DFT results

[DFT (PBEsol)] Mo2N (P-31m): cell volume per atom = 12.0 A^3/atom; vs lab value: Mo2N (I41/amd): volume 11.76 Å³/atom (diffraction)